Calculated properties

MgZn5O6 [Cm], ε_[001] = +3.6%, uniaxial | MACE-MPA-0 (machine-learned potential) | energy relative to the unstrained structure 5.110 meV atom⁻¹ | σ (uniaxial, tension positive) 3.778 GPa
NaTi2CP [P4mm] | PET-OMAD-S (machine-learned potential) | ΔEf -0.4 eV/atom
BaF2 [Pnma], with the lattice vectors of PbF2 | GGA-PBEsol | conduction-band effective mass 0.69 m0
Cu3Ge [P-6m2], +0.75% biaxial strain in the (0001) plane | GGA-PBE | mean atomic volume 14 A^3/atom
HMnO2 [P2_1/c], ε_[100] = -1.5%, uniaxial | LDA | mean atomic volume 7 A^3/atom [expt.: unstrained HMnO2 (Pnma): volume = 8.72 Å³/atom (diffraction)]
Hf3ZrO8 [Cmmm], 7.5 GPa | r²SCAN | lattice parameter a 7.077 Å | cell length b 10.01 Å | unit-cell edge length c 3.539 Å | theoretical density 9.999 g/cm³ | mean nearest-neighbour distance 2.162 Å | shortest Zr nearest-neighbour distance 2.176 Å
GeSi3O8 [P2/m] | GGA-PBE | mean atomic volume 8 A^3/atom
W5Ge3 [P6_3/mcm] | PET-OMat-S (machine-learned potential) | K0 216 GPa
Ag3CdNiSe4 [P-43m], opposite spins on successive (111) layers | GGA-PBEsol | magnetization M 0.0 μB/atom
InGaS2 [P-6m2] | PET-OMat-S+D3(BJ) (machine-learned potential) | mean atomic volume 24 A^3/atom
Fe [Fm-3m] | MACE-MPA-0 (machine-learned potential) | mean atomic volume 10 A^3/atom [expt.: Fe (Im-3m): volume = 11.78 Å³/atom (diffraction)]
Li3BN2 [I4_1/amd] | HSE06@PBE | theoretical energy gap 4.5 eV
Sc4InGaN6 [C2/m], -4.5% biaxial strain in the (001) plane | LDA | theoretical Eg (direct) 0.850 eV
wurtzite CdO | MACE-MPA-0 (machine-learned potential) | lowest optical phonon frequency at Γ (imaginary shown as negative) 55.08 cm^-1
Ba2TiSnO6 [Fm-3m], with the lattice vectors of Ba2ZrSnO6 | GGA-PBEsol | mean nearest-neighbour distance 2.215 Å | ⟨dNN⟩ (Ti site, 6-fold coordination) 2.021 Å
Ge2SSe [R-3m] | PET-MAD-S 1.6 (machine-learned potential) | mean atomic volume 21 A^3/atom
NiNbMo2 [Fm-3m] | r²SCAN | K0 221 GPa
In3Al2GaP3As3 [Cm], ε_[001] = -2%, uniaxial | HSE06@PBE | theoretical Eg (direct) 1.785 eV
AlCo [Pm-3m], with the lattice vectors of TiCo | GGA-PBE | K0 92 GPa [expt.: unstrained AlCo (CsCl type, Pm-3m): bulk modulus = 162 GPa]
ferroelectric LiNbO3 [R3c], -3% uniaxial strain along [1-100], other dimensions held | HSE06@PBE | theoretical energy gap 5.5 eV [expt.: unstrained LiNbO3 (R3c): optical gap = 3.7 eV (single crystal)]
Cd2ZnTe3 [I-4m2], ε_[001] = -2%, uniaxial | GGA-PBEsol | theoretical Eg (direct) 0.792 eV
HfTiO4 [C2/m], +3% [010] uniaxial strain, lateral dimensions fixed | GGA-PBEsol (remark: doubtful) | harmonic mean of the directional hole effective masses 1.862 m0
β-Ga2O3, ε_[010] = +1%, uniaxial | GGA-PBE | energy relative to the unstrained structure 0.761 meV atom⁻¹ | σ (uniaxial, tension positive) 2.390 GPa
WMo3C4 [P6_3/mmc], (0001)-plane biaxial strain: -1.2% | PET-OMAD-S (machine-learned potential) | mean atomic volume 10 A^3/atom